PET-OMAD-S (machine-learned potential) gives Al3PBiSb (P3m1, no. 156) an incompressibility of 55 GPa.
r2SCAN meta-GGA gives SnMgBr6 (R-3, no. 148) ((0001) plane strained biaxially by +1.5%) (remark: without LO-TO splitting) a highest-frequency Γ mode without LO–TO splitting of 218 cm⁻¹.
r²SCAN+rVV10 predicts that AlNi4Ge3 (Im-3m, no. 229) has a density of states within about 0.4 eV of the Fermi energy of 0.368 states/eV per atom and an excess enthalpy over a mechanical mixture of Pm-3m NiAl and Pm-3m NiGe of -1.210 meV per atom.
r²SCAN+rVV10 predicts that ZnPbRb2F6 (Fm-3m, no. 225) has a volume per atom of 17.1 A^3/atom.
PET-OMAD-S (machine-learned potential) predicts that Ge8SSe6Te (Cmmm, no. 65) has a volume per atom of 21.7 A^3/atom.
r2SCAN meta-GGA gives MgCd2Zn3S6 (P3m1) (remark: without LO-TO splitting) a highest-frequency Γ mode without LO–TO splitting of 393 cm⁻¹.
GGA-PBEsol gives NiRu2 (I4/mmm, no. 139) (keeping the Ru2Pt lattice) an intrinsic resistivity at 300 K of 13.2 μΩ cm.
vdW-DF3-opt1 predicts that C4N6 (Cmce, no. 64) (at p = 6 GPa) has a volume per atom of 10.5 A^3/atom. In the lab, C4N6 (Cmce) at ambient pressure shows a volume of 14.21 Å³/atom (150 K, diffraction).
HSE06 hybrid DFT predicts that Mo5Lu (P4/mmm, no. 123) (+1% [100] uniaxial strain) has a calculated electronic band gap of 0.00 eV.
HSE06 hybrid DFT gives MoTi3 (Immm, no. 71) (remark: doubtful: it includes the strain energy of another functional's geometry) a formation energy of -0.03 eV per atom.
WC gives Cu2ZrGe2 (I4/mmm, no. 139) a calculated electronic band gap of 0.00 eV.
DFT-LDA predicts that MoZrSe3Te (P3m1, no. 156) (remark: doubtful: it includes the strain energy of another functional's geometry) has a formation energy of -0.79 eV per atom.
r2SCAN meta-GGA predicts that SbScF6 (R-3, no. 148) has a crystallographic density D_x of 3.445 g/cc, an avg. NN distance r_NN of 2.044 Å, a lattice constant a of 5.642 Å, a unit cell dimension c of 14.72 Å and a ⟨d⟩ from the Sc site to its 6 NNs of 2.021 Å.
DFT-LDA predicts that Sn2SSe3 (P-1, no. 2) (remark: doubtful: it includes the strain energy of another functional's geometry) has a formation energy of -0.38 eV per atom.
PET-MAD-S 1.6 (machine-learned potential) predicts that Nb3Mo5 (Cmmm) has a formation energy of -0.08 eV per atom.
r2SCAN meta-GGA gives AlCaNO (Pmc21, no. 26) a formation energy of -2.22 eV per atom.
r²SCAN+D3(BJ)-ATM gives InSeO3F (P21/m) a formation energy of -1.57 eV per atom.
HSE06 hybrid DFT predicts that AlNb (Cm, no. 8) has a calculated electronic band gap of 0.00 eV.
optB88-vdW gives GaSbSeTe2 (C2/m, no. 12) a calculated electronic band gap of 0.00 eV.
DFT-LDA gives ZrLiRbF6 (P312, no. 149) a mean clamped-ion dielectric constant of 2.034, an isotropically averaged refractive index n(λ → ∞) of 1.426, a n_e − n_o of -0.022 and a lowest optical-branch frequency at the BZ center (negative for an imaginary mode) of 63.58 cm⁻¹.
mBEEF gives Ge8SiC (Imm2) (-3.6% biaxial strain in the (001) plane) a calculated electronic band gap of 0.00 eV.
HSE06 hybrid DFT predicts that AlGa2InSb2As2 (Amm2, no. 38) has a volume per atom of 27.3 A^3/atom.
PET-OMat-S (machine-learned potential) gives Hg2MgSSe2 (P3m1, no. 156) a formation energy of -0.41 eV per atom.
DFT-LDA gives Ga2TeS (P63mc) (at 1 GPa) a lowest optical-branch frequency at the BZ center (negative for an imaginary mode) of 22.74 cm⁻¹.
SCAN predicts that CdAlAsSe (R3m) (-3% biaxial strain in the (0001) plane, other dimensions held) has a calculated electronic band gap of 1.68 eV.
r²SCAN+SOC gives Hf3MgN (Pm-3m, no. 221) a volume per atom of 17.6 A^3/atom.
MACE-MPA-0 (machine-learned potential) gives Zn2CdMgTe4 (Amm2, no. 38) (remark: without LO-TO splitting) a highest-frequency Γ mode without LO–TO splitting of 246 cm⁻¹.
r2SCAN meta-GGA predicts that AuSn (P21/m) has a lattice constant a of 4.295 Å, a b-axis length of 3.762 Å, a unit cell dimension c of 5.620 Å, a crystallographic density D_x of 11.86 g/cc, an avg. NN distance r_NN of 2.811 Å and a lattice angle β of the conventional cell of 103.2 °. In experiments on AuSn (P63/mmc), the density is 11.833 g/cm³ (287.8 K, specific gravity of alloy at this composition).
HSEsol+SOC predicts that MoPt2 (Immm) has a calculated electronic band gap of 0.00 eV.
HSE06 hybrid DFT gives BiCdCaK2Sb (I212121, no. 24) a volume per atom of 35.9 A^3/atom.
MACE-MPA-0 (machine-learned potential) gives NbTiSi4C6 (Pmm2, no. 25) an incompressibility of 186 GPa.
r2SCAN meta-GGA predicts that Al6P3AsSb2 (P3m1, no. 156) (-0.5% [0001] uniaxial strain) has a lowest optical-branch frequency at the BZ center (negative for an imaginary mode) of 40.39 cm⁻¹, a lattice thermal conductivity at room temperature, averaged over x, y and z of 25.91 W/mK, a lattice thermal conductivity perpendicular to the c axis at room temperature of 33.39 W/mK and a direction-averaged lattice contribution to the thermal conductivity at room temperature with every element isotopically pure of 26.11 W/mK.